Computed values

Compound & Symmetry & System & Method & Remark & Result & measured \\
\hline
BaCa$_{7}$Zn$_{4}$S$_{12}$ & #6 & - & HSE06@PBE & - & calculated minimum direct band gap 3.485 eV & - \\
SiC & #194 & - & non-SCC DFTB (tight binding) & - & structural energy difference relative to the P3m1 form 1118 meV atom⁻¹ & - \\
AuCu$_{3}$Sn$_{4}$ & #187 & - & PET-OMAD-S (machine-learned potential) & - & incompressibility 85 GPa & - \\
PdCu$_{5}$Sn$_{2}$ & #6 & - & r²SCAN & - & ΔE$_{f}$ -0.1 eV/atom & - \\
Pb$_{2}$Si$_{3}$C$_{4}$Ge & #160 & on the lattice of Sn2Si3C4Ge & rev-vdW-DF2 & - & average distance from each atom to its closest neighbor 2.035 angstrom; average distance from the Pb site to its first coordination shell 2.247 angstrom & - \\
W$_{4}$S$_{5}$Se$_{3}$ & #6 & -0.5% biaxial strain in the (001) plane & GFN1-xTB (tight binding) & - & strain energy per atom 0.613 meV atom⁻¹; average in-plane stress (tensile positive) -1.133 GPa & - \\
La$_{2}$Cu$_{2}$Ag & #127 & - & r²SCAN & doubtful & electronic density of states near the Fermi level (within about 0.2 eV) 0.632 states/eV per atom & - \\
Hf$_{2}$ZrS$_{6}$ & #164 & +3% shear strain between [11-20] and [1-100] & LDA & doubtful & effective mass of electrons 0.49 mₑ & - \\
PbCdSeTe & R3m & +3% uniaxial strain along [11-20], other dimensions held & r²SCAN & - & strain energy per atom 5.477 meV atom⁻¹; axial stress under uniaxial loading (tensile positive) 2.098 GPa & - \\
Na$_{6}$Cl$_{5}$Br & #65 & -1.5% biaxial strain in the (010) plane, other dimensions held & PBE & - & total (electronic + ionic) dielectric constant 6 & - \\
CdZn2Te3 & P3m1 & +2% uniaxial strain along [1-100] & PET-MAD-S 1.6 (machine-learned potential) & - & V/N 31 A^3/atom & - \\
rhombohedral KNbO$_{3}$ & - & -2.4% uniaxial strain along [11-20] & PBE & doubtful & minimum first-shell distance around O 1.843 angstrom; mean ε$_{trans}$ 1.195 % & - \\
MoP & P-6m2 & - & LDA & - & electronic density of states near the Fermi level (within about 0.2 eV) 0.371 states/eV per atom; mean Fermi speed 6.493 10⁵ m/s & - \\
PbGa$_{4}$Te$_{7}$ & #164 & - & r²SCAN+D3(BJ) & - & electronic density of states near the Fermi level (within about 0.4 eV) 0.358 states/eV per atom & - \\
Zn$_{3}$Ga$_{2}$O$_{6}$ & #160 & +1.5% shear strain between [11-20] and [1-100] & LDA & - & effective mass of electrons 0.16 mₑ & - \\
zinc-blende ZnO & - & -3% biaxial strain in the (110) plane & LDA & - & V/N 11 A^3/atom & unstrained ZnO (P63mc): volume 11.90 Å³/atom (298 K, diffraction) \\
w-AlN & - & +1.6% uniaxial strain along [0001] & LDA & - & lowest optical-branch frequency at the BZ center (negative for an imaginary mode) 235.0 cm-1 & - \\
NaLiSc$_{2}$Te$_{4}$ & #123 & - & PBE & - & V/N 27 A^3/atom & - \\
LuNaSSe & I41md & +1% uniaxial strain along [110] & PBE & - & V/N 23 A^3/atom & - \\
LiCaCu$_{4}$ & #65 & +1% biaxial strain in the (100) plane & PBE & - & lattice parameter a 4.998 angstrom; cell length b 9.344 angstrom; c-axis lattice parameter 4.216 angstrom; theoretical density 5.080 g/cc; average distance from each atom to its closest neighbor 2.601 angstrom; minimum first-shell distance around Cu 2.499 angstrom & - \\
TiMo3Co8 & P-4m2 & +1% biaxial strain in the (001) plane & EAM (force field) & - & V/N 13 A^3/atom & - \\
In$_{3}$Se$_{2}$S & #8 & - & PBE+D4 & - & harmonic average of the effective mass of holes over crystal directions 0.145 mₑ & - \\
GaBN$_{2}$ & #115 & - & GW (G0W0@PBEsol) & - & calculated minimum direct band gap 4.873 eV & - \\
MgZn$_{2}$O$_{3}$ & #156 & -4.5% biaxial strain in the (10-10) plane & MACE-MPA-0+D3(BJ) (machine-learned potential) & - & strain energy per atom 25.17 meV atom⁻¹; average in-plane stress (tensile positive) -7.176 GPa & - \\